First-principles data

When Zn2SiO4 (willemite, R-3) is measured, the band gap is 5.4 eV. r2SCAN gives Zn2SiO4 [R-3] (no spin) a calculated band gap of 3.49 eV.
r2SCAN+U gives AlV3O9 [C2/c] a heat of formation of -2.52 eV atom⁻¹.
r2SCAN predicts that V<sub>2</sub>ZnC [#194] has a heat of formation of -0.43 eV atom⁻¹.
r2SCAN predicts that γ-Sr<sub>2</sub>GeSe<sub>4</sub> has a rigidity modulus of 16 GPa and a Young's modulus of 41 GPa.
diffusion Monte Carlo on cohesion (with LDA's fixed nodes) predicts that β-TeI has an E<sub>coh</sub> (DMC) of 1.844 eV atom⁻¹.
r2SCAN+rVV10 gives CdZn4Se4S [Imm2] a calculated lowest direct bandgap of 1.76 eV.
r2SCAN+U gives V<sub>6</sub>O<sub>11</sub> [#2] a rigidity modulus of 97 GPa and a Young's modulus of 251 GPa.
AFQMC on cohesion (with the RPA's size correction) predicts that Li<sub>2</sub>SiO<sub>3</sub> [#36] has an AFQMC atomization energy per atom of 5.50 eV atom⁻¹ and a fraction of the cohesive energy due to electron correlation of 30 %.
r2SCAN gives Co<sub>2</sub>Si<sub>3</sub> (010) [#54] (ISPIN = 1) a specific surface energy of 1.45 J/m².
r2SCAN predicts that NbGaGe [#43] has an incompressibility of 148 GPa.
r2SCAN predicts that orthorhombic CaHfO<sub>3</sub> [#62] (gap: HSE06, wavelength: 257, thickness: 500) has a calculated Kane energy at the minimum direct band gap of 0.59 eV.
r2SCAN gives YCo<sub>2</sub>Ge<sub>2</sub> [#139] a calculated band gap of 0.00 eV.
r2SCAN gives Ra2CoNi4Si4 [C2/m] (remark: the magnetic order is undecided) a magnetic moment of 0.05 Bohr magnetons per atom.
HSE06 predicts that KLa<sub>2</sub>CuSe<sub>4</sub> [#63] has a calculated band gap of 1.79 eV.
r2SCAN gives LaMg3Ni [P21/m] a volumetric mass density of 3.96 g/cm^3, an energy above the convex hull of competing phases of 34 meV per atom, a cohesion energy of 2.89 eV atom⁻¹ and a DOS at the Fermi level of 0.49 per eV per atom.
When Cu3Sn (Pmmn) is measured, the shear modulus is 41.69 GPa (293 K, from Young's modulus and Poisson's ratio measured in compression) and the Young's modulus is 123.2 GPa (ultrasonic pulse-echo). r2SCAN gives Cu3Ti-type Cu<sub>3</sub>Sn a rigidity modulus of 45 GPa and a Young's modulus of 121 GPa.
r2SCAN gives chalcopyrite ZnSiAs<sub>2</sub> a reaction energy for release of solid As of 0.56 eV per As atom and a relative mass loss Δm/m<sub>0</sub> for the first As removal step of 61.6 %.
r2SCAN+rVV10 predicts that BaGe<sub>2</sub>O<sub>5</sub> [#64] has a heat of formation of -2.32 eV atom⁻¹.
diffusion Monte Carlo on cohesion (with LDA's fixed nodes) gives Al<sub>4</sub>SiO<sub>8</sub> [#12] an E<sub>coh</sub> (DMC) of 6.42 eV atom⁻¹.
r2SCAN gives YMn4P2 [P42/mnm] a rigidity modulus of 78 GPa and a Young's modulus of 181 GPa.
r2SCAN gives bixbyite V<sub>2</sub>O<sub>3</sub> (201) a specific surface energy of 1.73 J/m².
r2SCAN+rVV10 gives CaSnSe<sub>2</sub> (10-11) [#166] a specific surface energy of 0.50 J/m².
r2SCAN+U gives V<sub>2</sub>SiO<sub>4</sub> [#227] a magnetic moment of 0.00 Bohr magnetons per atom.
r2SCAN gives Pd<sub>3</sub>Au<sub>7</sub> (100) [#12] a work function Φ of 5.00 eV.
r2SCAN gives MnCo<sub>2</sub>Al<sub>4</sub> [#166] a volumetric mass density of 5.05 g/cm^3, an energy above the convex hull of competing phases of 22 meV per atom, a cohesion energy of 4.27 eV atom⁻¹ and a DOS at the Fermi level of 0.33 per eV per atom.
AMSET (on r2SCAN's bands) predicts that BiSiTe3 [P-31m] has an electron mobility μ<sub>n</sub> in the solar cell of 356.1 cm²/(V s) and a hole mobility in the cell of 74.4 cm²/(V s).
r2SCAN predicts that MgBe<sub>2</sub>N<sub>2</sub> (10-11) [#164] has an ionization potential (IP) of 4.10 eV.
When As2Se3 (P21/c) is measured, the band gap is 1.8 eV. G0W0 with spin-orbit coupling predicts that monoclinic As2Se3 [P21/c] has a calculated band gap of 2.17 eV.
r2SCAN predicts that BaLaMgRuO6 [I-4] has a maximum magnetic moment on an individual atom of 1.54 Bohr magnetons, a μ_0M_s of 0.00 T and an energy by which FM order is favored over the best competing order of -32 meV per magnetic atom.
r2SCAN gives Sr<sub>3</sub>Al<sub>2</sub>Ge<sub>2</sub> [#71] a rigidity modulus of 33 GPa and a Young's modulus of 79 GPa.
r2SCAN gives Hf<sub>2</sub>TlC MAX phase a heat of formation of -0.72 eV atom⁻¹.
r2SCAN+U predicts that Fe<sub>5</sub>(PO<sub>4</sub>)<sub>4</sub> [#2] has an incompressibility of 74 GPa.